Task: estimate the DFT-HSE06 result for Cd3HgS2Te2 (space group R3m).
Answer: computed smallest direct gap 0.512 eV

Q: What does AK13 give for CdSrRb2Cl6 (space group Fm-3m) (on the lattice of Cs2SrCdCl6)?
A: The computed smallest direct gap is 5.835 eV.

Task: estimate the DD-PBE0 result for Al2GaP3 (space group P3m1) (at 2 GPa).
Answer: computed smallest direct gap 2.940 eV

Q: What does DFT-HSE06 give for BSi2P (space group I-42d) (+2.4% uniaxial strain along [100])?
A: The computed smallest direct gap is 0.909 eV.

Task: estimate the DFT-r2SCAN result for germanium disulphide (space group Pnnm).
Answer: computed smallest direct gap 0.821 eV

Q: What does DFT-HSE06 give for BiRbSTe (space group R3m)?
A: The computed smallest direct gap is 2.035 eV.

Q: What does rev-vdW-DF2 give for B4NAs2Sb (space group I-42m) (at 0.5 GPa)?
A: The computed smallest direct gap is 1.450 eV.

Q: What does optB88-vdW give for Be2RbF5 (space group C2) (+1.5% shear strain between [010] and [100])?
A: The computed smallest direct gap is 7.398 eV.

Q: What does DFT-HSE06 give for RbPBr6 (space group C2/m)?
A: The computed smallest direct gap is 1.720 eV and the hole mass (harmonic mean over directions) is 1.067 m_e.

Task: estimate the MN12-L result for BiLaO2Se (space group P21/m) (+1.5% uniaxial strain along [001]).
Answer: computed smallest direct gap 2.414 eV

Q: What does DD-RSH-CAM give for GaSrH5 (space group P21) (on the lattice of BaGaH5)?
A: The computed smallest direct gap is 5.437 eV.

Task: estimate the r²SCAN0+SOC result for perovskite magnesium metagermanate (space group Pnma).
Answer: computed smallest direct gap 6.633 eV
Measurements on MgGeO3 (Pbca) find an optical gap of 5.68 eV (polycrystal, 295 K, diffuse reflectance).

Task: estimate the GW (G0W0@HSE06) result for InNaLi2Cl6 (space group R3).
Answer: computed smallest direct gap 6.871 eV

Task: estimate the DFT-HSE06 result for potassium hexafluoropalladate(IV) (space group P-3m1).
Answer: computed smallest direct gap 4.565 eV

Task: estimate the r²SCAN+SOC result for BaHBrCl (space group Pm) (at 4 GPa).
Answer: computed smallest direct gap 5.658 eV

Q: What does GW (G0W0@PBEsol) give for MgZn5Te6 (space group P3m1) (+1.6% biaxial strain in the (10-10) plane, other dimensions held)?
A: The computed smallest direct gap is 1.992 eV.